With r2SCAN+rVV10, we obtain for Zn2InAsSe2 [P3m1] a theoretical energy gap of 0.70 eV.

Calculations on cadmium hydroxybromide [P6_3mc] with HSE06 yield a theoretical energy gap of 2.90 eV.

Calculations on Rb3BN2 [C2/c] with HSE06 yield a theoretical energy gap of 2.62 eV.

Calculations on SnSrS2 [P4/mmm] with r2SCAN yield a theoretical energy gap of 0.15 eV.

With HSE06, we obtain for TiSnF6 [R-3] a theoretical energy gap of 3.80 eV.

With HSE06, we obtain for Zn2Rb6O5 [C2/m] a theoretical energy gap of 2.87 eV.

With HSE06, we obtain for Ga4Mg3Se9 [P-3m1] a theoretical energy gap of 1.31 eV.

Calculations on Ga2GeSe2 [P3m1] with DD-RSH-CAM with spin-orbit coupling yield a theoretical energy gap of 1.22 eV.

Calculations on Al2MgSe4 [R-3m] with DD-RSH-CAM with spin-orbit coupling yield a theoretical energy gap of 2.55 eV.

Calculations on KNaB2O4 [R3] with PBEsol yield a theoretical energy gap of 4.15 eV.

With HSE06, we obtain for AlNaSi [P4/nmm] a theoretical energy gap of 0.00 eV. As measured, it has a band gap of 0 eV (a metal, no gap).

With HSE06+D3, we obtain for CuSbS2 [Pnma] a theoretical energy gap of 1.71 eV. In the lab, it shows a band gap of 1.5 eV (approximate).

With HSE06, we obtain for BiLi2SbS4 [Cm] a theoretical energy gap of 0.32 eV.

Calculations on Pt3K2Te4 [Fmmm] with HSE06 yield a theoretical energy gap of 1.12 eV.

Calculations on β-lutetium pyrosilicate with HSE06 yield a theoretical energy gap of 6.51 eV. When Lu2Si2O7 (C2/m) is measured, the optical gap is 7.15 eV (10 K, exciton peak in synchrotron VUV luminescence excitation).

Calculations on tetragonal potassium tetrahydroborate with r2SCAN+rVV10 yield a theoretical energy gap of 6.41 eV.